SrPb2(PF6)F5 [P1] / DFT-LDA / volume 15.2 Å³ per atom
Cs<sub>2</sub>Mg(TeO<sub>3</sub>)<sub>2</sub> [C2, monoclinic] / r2SCAN+rVV10 / volume 24.0 Å³ per atom
TiNbS<sub>2</sub> (titanium niobium sulfide) [Pmm2, orthorhombic], spin-restricted / r²SCAN / volume 15.2 Å³ per atom
chalcopyrite CuInSe<sub>2</sub> / HSEsol / volume 24.0 Å³ per atom [expt.: volume 24.29 Å³/atom (diffraction)]
NbVGeC [P-3m1] / r²SCAN / volume 13.1 Å³ per atom
BaFeCu<sub>5</sub>P<sub>2</sub> (barium iron copper phosphide) [P4/mmm, tetragonal] / r2SCAN+rVV10 / volume 16.1 Å³ per atom
Cs<sub>2</sub>Hg<sub>3</sub>Te<sub>4</sub> (cesium mercury telluride) [P4<sub>2</sub>/mcm, tetragonal] / r²SCAN / volume 39.1 Å³ per atom
Ni<sub>2</sub>Al<sub>2</sub>O<sub>5</sub> (nickel aluminum oxide) [C2/m, monoclinic] / r2SCAN+U / volume 9.3 Å³ per atom
La2TiO4 [I4/mmm] / r²SCAN / volume 13.9 Å³ per atom
Na<sub>3</sub>Ta<sub>3</sub>O<sub>6</sub>(BO<sub>3</sub>)<sub>2</sub> [P-62m, hexagonal] / r²SCAN / volume 12.6 Å³ per atom
Cu<sub>2</sub>ZnSnSe<sub>2</sub>S<sub>2</sub> [Fmm2, orthorhombic] / r²SCAN / volume 21.4 Å³ per atom
YMgB<sub>8</sub> (yttrium magnesium boride) [Cmmm, orthorhombic] / r²SCAN / volume 9.9 Å³ per atom